Computed values

| compound | symmetry | case | functional | remark | result | lab value |
|---|---|---|---|---|---|---|
| hexagonal VTa$_{2}$C | P6$_{3}$/mmc | on the lattice of Ta2AlC | rev-vdW-DF2 | - | near-Fermi-level density of states (DOS, window half-width ≈ 0.2 eV) 1.111 states/eV per atom; degree of spin polarisation around E$_{F}$ 0.26 %; largest single-site spin moment (m$_{max}$) 0.363 μ_B | - |
| orthorhombic RuW$_{2}$NbC$_{4}$ | Cmm2 | - | mBEEF | - | V/N 10 Å³ per atom | - |
| orthorhombic FeWV$_{4}$ | Cmmm | - | PET-OMat-S (machine-learned potential) | without LO-TO splitting | highest-frequency Γ mode without LO–TO splitting 325 1/cm | - |
| smithsonite (zinc carbonate) | R-3c | -1% biaxial strain in the (11-20) plane | DFT-r2SCAN | without LO-TO splitting | highest-frequency Γ mode without LO–TO splitting 1426 1/cm | unstrained ZnCO3 (R-3c): highest zone-centre phonon 1408 cm⁻¹ (powder, Raman) |
| LaIBr2 | Cmc21 | - | r2SCAN+D3(BJ) | - | V/N 35 Å³ per atom | - |
| orthorhombic AuC$_{2}$N$_{3}$ | Cmcm | -1.2% biaxial strain in the (001) plane | GW (G0W0@PBE) | - | calculated smallest valence-to-conduction band gap at the same k-point 3.966 eV | - |
| hexagonal VInSe$_{2}$ | P-6m2 | - | DFT-HSE06 | - | near-Fermi-level density of states (DOS, window half-width ≈ 0.4 eV) 0.425 states/eV per atom | - |
| rhombohedral ordered Sr$_{0.5}$Ca$_{0.5}$F$_{2}$ | R-3m | - | DFT-r2SCAN | - | calculated smallest valence-to-conduction band gap at the same k-point 7.786 eV | - |
| tetragonal Al$_{2}$RhFe | P4/mmm | - | DFT-r2SCAN | - | near-Fermi-level density of states (DOS, window half-width ≈ 0.2 eV) 0.609 states/eV per atom; average Fermi velocity 3.389 10⁵ m/s; degree of spin polarisation around E$_{F}$ -66.58 %; largest single-site spin moment (m$_{max}$) 0.497 μ_B | - |
| Ba2Ag2In | Immm | - | DFT-r2SCAN | - | formation energy -0.4 eV per atom | - |
| monoclinic ordered MgSe$_{1.5}$S$_{0.5}$ | Pm | - | r2SCAN+D4 | doubtful: it includes the strain energy of another functional's geometry | MgSe$_{2}$–MgS$_{2}$ mixing energy (R-3m endmembers as reference) 14.71 meV per atom | - |
| orthorhombic Ca$_{3}$SSe$_{2}$ | Immm | - | DFT (LDA) | - | hole conductivity effective mass (directional harmonic mean) 0.413 m₀ | - |
| La4S2TeSeH4 | C2/m | - | DSH+SOC | - | calculated band gap 2.9 eV | - |
| monoclinic Ga$_{4}$InAgTe$_{2}$S$_{2}$Se$_{4}$ | P2 | - | DFT-r2SCAN | - | maximum zone-centre vibrational frequency of the computational cell 314.9 1/cm; AgInGa$_{4}$S$_{4}$Se$_{4}$–AgInGa$_{4}$Te$_{4}$Se$_{4}$ mixing energy (P-42m endmembers as reference) -1.552 meV per atom | - |
| rhombohedral WNb$_{2}$B$_{6}$ | R-3m | on the lattice of Mo2WB6 | AM05 | - | near-Fermi-level density of states (DOS, window half-width ≈ 0.2 eV) 0.388 states/eV per atom | - |
| monoclinic ordered Mg$_{0.25}$Cd$_{0.5}$Zn$_{0.25}$Se | Pm | - | DFT-r2SCAN | - | frequency of the lowest Γ-point optical mode (negative values denote imaginary frequencies) 34.39 1/cm; average electronic part of the relative permittivity 5.724; long-wavelength refractive index n$_{∞}$ averaged over polarisation directions 2.393 | - |
| monoclinic InTlCaBr$_{3}$Cl | Cm | - | DFT-PBEsol | doubtful | hole conductivity effective mass (directional harmonic mean) 1.433 m₀ | - |
| orthorhombic RhSbO$_{4}$ | Cmmm | - | DFT-PBEsol | - | a-axis length 6.430 Å; b 6.540 Å; c 3.181 Å; theoretical density 7.166 g/cm³; average nearest-neighbor distance ⟨d$_{NN}$⟩ 1.994 Å | - |
| rhombohedral ordered CoPSe$_{0.25}$S$_{0.75}$ | R3 | -1.2% biaxial strain in the (10-10) plane | DFT-PBEsol | - | frequency of the lowest Γ-point optical mode (negative values denote imaginary frequencies) 179.5 1/cm; average electronic part of the relative permittivity 20.88; long-wavelength refractive index n$_{∞}$ averaged over polarisation directions 4.570 | - |
| Mo2RuIr5Al4 | I4/mmm | +1.6% uniaxial strain along [100], other dimensions held | PET-MAD-S 1.6 (machine-learned potential) | - | strain energy 4.186 meV per atom; uniaxial normal stress (compression negative) 5.930 GPa | - |
| tetragonal IrMo$_{7}$ | I4/mmm | - | DFT-PBEsol | - | near-Fermi-level density of states (DOS, window half-width ≈ 0.2 eV) 0.985 states/eV per atom; Voigt–Reuss–Hill shear modulus 114.6 GPa; Young's modulus (Voigt–Reuss–Hill average) 303.5 GPa; second-order elastic constant C$_{11}$ 444.7 GPa; second-order elastic constant C$_{12}$ 206.1 GPa; second-order elastic constant C$_{13}$ 217.2 GPa | - |
| tetragonal GaTlLi$_{2}$Te$_{4}$ | I-4 | +2% uniaxial strain along [001], other dimensions held | DFT-PBEsol | doubtful | static relative permittivity 13 | - |
| monoclinic Sn$_{5}$PbSe$_{6}$ | C2/m | +2.4% shear strain between [001] and [010] | PET-OMat-S (machine-learned potential) | - | frequency of the lowest Γ-point optical mode (negative values denote imaginary frequencies) -43.09 1/cm | - |
| orthorhombic In$_{5}$AsP$_{2}$SO$_{2}$ | Pmm2 | - | r2SCAN+rVV10 | - | V/N 25 Å³ per atom | - |